Calculated properties

Formula, Symmetry, Case, lab value, Functional, Remark, Theoretical lowest direct bandgap [eV]
InGa2AlAs4, Cm, +1.5% uniaxial strain along [001], -, hybrid DFT (HSE06), -, 1.431
Li2TaNbO6, R-3, +2% biaxial strain in the (10-10) plane, -, HSE06@PBE, -, 4.735
sodium lanthanum titanate, Cmmm, -, -, HSEsol, -, 3.401
Al₂In₄B₂Sb₃As₅, Amm2, under +3.38% shear between [100] and [010], -, DFT (r2SCAN), doubtful: the gap is so narrow that the bands may be crossed or inverted, 0.071
Zr₂TiS₆, -, "2D sheet, uniaxially strained in-plane by -1.2%, normal to a shortest lattice vector", -, HSE03, -, 1.220
InAlN₂, Pm, "Pm ordering, 44% unlike pairs", "Al0.5In0.5N (alloy, wurtzite, P63mc): optical gap 2.56 eV (film, sputtered on sapphire, degenerate n-type 10^20-10^21 cm-3, Burstein-Moss shifted)", PBE0@PBE, -, 3.675
K₃B₂Ta₂NbO₁₂, Amm2, -, -, DFT (LDA), -, 2.421
AlGa₅P₆, Cm, -2% (001) biaxial strain, -, GLLB-SC, -, 2.772
Pb3Ti2SnO9, P4/mmm, -, -, PBE0, -, 3.665
Mg₂SSe, P3m1, +2% [0001] uniaxial strain, -, DFT (PBE), -, 2.764
SiSe2, I-42d, -, -, GLLB-SC, -, 4.251
Zn₂CdS₃, P3m1, -, -, HSE06@PBE, -, 2.377
cuprite cuprous oxide, -, "+3% strain along [111], no Poisson relaxation", unstrained Cu2O (Pn-3m): band gap 2.1 eV (direct), GW (G0W0 from PBE), -, 1.320
GaInP₂, P3m1, -, "Ga0.5In0.5P (alloy, F-43m): band gap 1.85 eV (direct)", HSE06@PBE, -, 1.429
beta-Si3N4, P63/m, started as P63/m, "Si3N4 (c (cubic), Fd-3m): band gap 4.8 eV", DFT (PBEsol), -, 4.380
Mo4Se5Te3, Pm, -, -, DFT (PBEsol), -, 0.991
YAlO₃, P3m1, -, -, HSEsol, -, 4.897
In₂AsSb, P4̄m2, at the lattice parameters of In₂PSb, "InAs0.50Sb0.50 (alloy, zinc blende, F-43m): band gap 0.11 eV (film, 5 K, magneto-infrared transmission)", DFT (r2SCAN), doubtful: the gap is so narrow that the bands may be crossed or inverted, 0.038
AlGa₂PAs₂, P3m1, "+2.4% strain along [0001], no Poisson relaxation", -, GW (G0W0 from LDA), -, 0.949
Ge₅SiN₈, I4̄, -, -, DFT (r2SCAN), -, 2.585
Rb₂FBr, P4/mbm, +0.5% [100] uniaxial strain, -, WC, -, 3.880
indium monotelluride, -, "2D sheet, ε_biax = +2% in plane", -, hybrid DFT (HSE06), -, 1.679
H₂CdGeO₄, Pm, "-3% (001) biaxial strain, out-of-plane dimension fixed", -, HSE06@PBE, -, 3.628
Cu₇NaO₄, C2/m, under +4.5% shear between [010] and [001], -, PBE+D2, -, 0.801